- Nb₂FePtSn₂ (I-42d): HISS calculated largest energy gap near the Fermi level 1.331 eV, calculated HOMO-LUMO energy gap ΔE_HL 1.331 eV
- Ca4Al6O13 (I-43m): hybrid DFT (HSE06) calculated largest energy gap near the Fermi level 5.596 eV, calculated HOMO-LUMO energy gap ΔE_HL 5.596 eV
- huanzalaite (MgWO₄), substitutional copper impurity at the magnesium site (CuMg), 12.5% Cu: DFT (r2SCAN) (remark: doubtful) calculated largest energy gap near the Fermi level 1.718 eV [measured: MgWO4 (P2/c): optical gap = 4.17 eV (at an unstated temperature, by ultraviolet–visible spectroscopy, on a sample made by solid-state reaction)]
- RhTe₆Br₃ (R-3c), substitutional iodine impurity at the bromine site (IBr), 1 in 12: DFT (LDA) calculated largest energy gap near the Fermi level 0.998 eV, calculated HOMO-LUMO energy gap ΔE_HL 0.998 eV
- beta-GaS: evGW0@PBEsol calculated largest energy gap near the Fermi level 2.460 eV, calculated HOMO-LUMO energy gap ΔE_HL 2.460 eV [measured: band gap = 2.5 eV]
- Mg6NiO8 (Fm-3m), neutral Mg interstitial, 30-atom cell: DD-RSH-CAM (remark: doubtful) calculated largest energy gap near the Fermi level 3.278 eV
- enargite-type Cu₃PS₄, substitutional antimony impurity at the sulfur site (SbS) (site 1 of 3), 1 in 16: hybrid DFT (HSE06) (remark: doubtful) calculated largest energy gap near the Fermi level 0.615 eV
- BaCdP2O7 (P-1), Ca substituting for Ba, 1 in 4: hybrid DFT (HSE06) calculated largest energy gap near the Fermi level 5.705 eV, calculated HOMO-LUMO energy gap ΔE_HL 5.705 eV